Q: What does GGA-PBEsol give for La5Pb4 (C2/m)?
A: The lowest optical-branch frequency at the BZ center (negative for an imaginary mode) is 34.70 1/cm.

Task: estimate the rMS-RPBEl result for tetragonal HfRh4Zn2Si (No. 123).
Answer: near-Fermi-level density of states (DOS, window half-width ≈ 0.2 eV) 0.211 states/eV per atom

Task: estimate the GGA-PBEsol result for Fe2PtAl3 (P4/mmm) (+2% uniaxial strain along [100]).
Answer: total magnetic moment per atom 0.1 μB per atom

Q: What does SCAN0 give for tetragonal CrO (No. 131) (biaxially strained by -0.8% in the (001) plane)?
A: The largest local spin magnetic moment μ_spin is 3.498 Bohr magnetons.

Q: What does PET-OMAD-S (machine-learned potential) give for hexagonal BaPt3Cu2 (No. 191) (uniaxial [0001] strain of -1.2%)?
A: The strain energy per atom is 1.304 meV atom⁻¹ and the uniaxial stress (tension positive) is -1.995 GPa.

Task: estimate the r2SCAN+SOC result for PtCoGeSi (P4mm).
Answer: near-Fermi-level density of states (DOS, window half-width ≈ 0.2 eV) 0.594 states/eV per atom

Task: estimate the HSE result for rhombohedral Cu2Cr3SbSe8 (No. 166) (120° spin structure).
Answer: calculated bandgap 0.0 eV

Q: What does r²SCAN give for AuCu5 (Pmmn)?
A: The near-Fermi-level density of states (DOS, window half-width ≈ 0.4 eV) is 0.303 states/eV per atom.

Q: What does MACE-MPA-0 (machine-learned potential) give for monoclinic ordered W0.5Mo0.5PSb (No. 8)?
A: The atomic volume is 18 Å³ per atom.

Q: What does LDA give for C18H16O4S2 (P21/c) (at 2 GPa)?
A: The atomic volume is 8 Å³ per atom.
As measured, C18H16O4S2 (P21/c) at ambient pressure has a volume of 10.39 Å³/atom (293 K, diffraction).

Task: estimate the PET-OMat-S (machine-learned potential) result for trigonal InAl2NP2 (No. 156).
Answer: incompressibility 83 GPa

Task: estimate the HISS result for Y9Al3SO2 (P-3m1) (+0.75% uniaxial strain along [0001]).
Answer: near-Fermi-level density of states (DOS, window half-width ≈ 0.4 eV) 0.581 states/eV per atom

Q: What does optPBE-vdW give for LiTiCoSn (F-43m)?
A: The lowest optical-branch frequency at the BZ center (negative for an imaginary mode) is 196.5 1/cm.

Q: What does PET-OMAD-S (machine-learned potential) give for cubic V2CrFe (No. 225)?
A: The atomic volume is 12 Å³ per atom.

Task: estimate the revTPSS result for tetragonal SnTe (No. 109).
Answer: atomic volume 32 Å³ per atom
In the lab, SnTe (Fm-3m) shows a volume of 31.45 Å³/atom (diffraction).

Task: estimate the r2SCAN+rVV10 result for trigonal CoCu (No. 156) (2 GPa).
Answer: total magnetic moment per atom 0.9 μB per atom